First-principles data

As measured, ZnO (wurtzite, P63mc) has a band gap of 3.37 eV (bulk). According to HSE06@PBE, ZnO in P63mc has a theoretical energy band gap of 2.39 eV.
As measured, unstrained HfO2 (monoclinic, P21/c) has a band gap of 5.7 eV. According to r2SCAN, monoclinic HfO2 in P21/c (-0.75% biaxial strain in the (001) plane) has a theoretical energy band gap of 4.57 eV.
According to r2SCAN, HfSi2O6 in C222 has a theoretical energy band gap of 5.51 eV.
According to PBE, HfTi3N4 in C2/m (-3% biaxial strain in the (100) plane) has a theoretical energy band gap of 0.00 eV.
At the r2SCAN level, trigonal TaCrAlC in P-3m1 (under 15 GPa) shows a theoretical energy band gap of 0.00 eV.
At the PBEsol level, a 2D sheet of ordered AlSe0.5S0.5 (at the lattice parameters of Ga2SeS) shows a theoretical energy band gap of 1.96 eV.
At the PBE0 level, hexagonal AlCd2InO5 in P6_3/mmc shows a theoretical energy band gap of 2.39 eV.
At the HSE06@PBE level, monoclinic Bi3SbSeTe5 in Cm ((100) in-plane biaxial strain of +1%) shows a theoretical energy band gap of 0.36 eV.
According to HSE03, soda niter (NaNO3) has a theoretical energy band gap of 4.69 eV.
At the r2SCAN+D3(BJ) level, WReS4 in Cm (+1.5% biaxial strain in the (100) plane) shows a theoretical energy band gap of 0.00 eV.
According to PBEsol, PbBiGaTe4 in I-4m2 (on the lattice of PbBiSbTe4) has a theoretical energy band gap of 0.00 eV.
At the HSE06 level, monoclinic ordered Zr1.5Ti0.5O3Se in Pm (under 12 GPa) shows a theoretical energy band gap of 1.94 eV.
At the PBE level, orthorhombic TaNbO5 in Pmm2 (+1% [001] uniaxial strain) shows a theoretical energy band gap of 1.51 eV.
In experiments on unstrained MnO (Fm-3m), the band gap is 4.1 eV (powder, O K-edge x-ray emission and absorption). According to LDA, MnO in I-4m2 (+0.75% biaxial strain in the (001) plane) has a theoretical energy band gap of 0.00 eV.
Measurements on WS2 (R3m) find an optical gap of 2.07 eV (3R). According to GW (G0W0 from PBE), rhombohedral tungsten disulphide has a theoretical energy band gap of 1.44 eV.
At the r2SCAN level, monoclinic ordered Cd0.25Mg0.5Zn0.25S0.75Se0.25 in Cm ((001) in-plane biaxial strain of +2.4%) shows a theoretical energy band gap of 2.46 eV.
According to PBEsol, orthorhombic In2GaP2As in Imm2 has a theoretical energy band gap of 0.33 eV.
According to PBEsol, rhombohedral MgSiSb2 in R-3m has a theoretical energy band gap of 0.00 eV.
According to PBEsol, Sr3Ti2SnO9 in P4/mmm (-2.4% uniaxial strain along [001]) has a theoretical energy band gap of 1.84 eV.
According to PBE0@PBE, Ga2AlAs3 in P3m1 has a theoretical energy band gap of 1.88 eV.
At the PBEsol level, Sr2TiSnO6 in I4/m (on the lattice of Sr2HfSnO6) shows a theoretical energy band gap of 2.60 eV.
Experiment gives AlAs (F-43m) a band gap of 2.16 eV (approximate). At the GW (G0W0 from LDA) level, wurtzite aluminium arsenide shows a theoretical energy band gap of 2.12 eV.
In experiments on Mo0.5W0.5Se2 (monolayer, P63/mmc), the optical gap is 1.65 eV (monolayer, 12 K, photoluminescence). According to GW (G0W0 from PBEsol), WMoSe4 in Pmma (+1% biaxial strain in the (001) plane) has a theoretical energy band gap of 1.14 eV.
According to HSEsol, trigonal ordered GaSe0.75S0.25 in P3m1 ((0001) in-plane biaxial strain of -2%) has a theoretical energy band gap of 1.95 eV.
According to PBE0@PBE, monoclinic ordered GaP0.375As0.375Sb0.25 in Pm (applied [001]–[010] shear of +5.4%) (remark: doubtful: a single step from semilocal orbitals may not be sound here) has a theoretical energy band gap of 1.32 eV.
At the PBEsol+D3 level, LaBiAl2O6 in P42/mcm (+1.5% uniaxial strain along [100]) shows a theoretical energy band gap of 2.80 eV.
Experiment gives unstrained MnNiSb (C1_b half-Heusler, F-43m) a band gap of 0 eV (metallic, no gap). According to revPBE, cubic MnNiSb in F-43m (at the lattice parameters of MnPtSb) has a theoretical energy band gap of 0.00 eV.
Measurements on Ba2BiTaO6 (R-3) find a band gap of 3.2 eV (film, 40 nm, optical absorption). According to GW (G0W0 from PBE), monoclinic Ba2BiTaO6 in C2/m has a theoretical energy band gap of 3.44 eV.
In the lab, SnO2 (P42/mnm) shows a band gap of 3.7 eV (rutile). At the PBEsol level, rutile stannic oxide shows a theoretical energy band gap of 1.12 eV.
At the SCAN level, HfFeGe in P-62m shows a theoretical energy band gap of 0.00 eV.
According to PBEsol, orthorhombic CoCu2Al in Immm has a theoretical energy band gap of 0.00 eV.
At the RPBE level, monoclinic ordered Sn0.25Ge0.75Se in C2/m shows a theoretical energy band gap of 0.00 eV.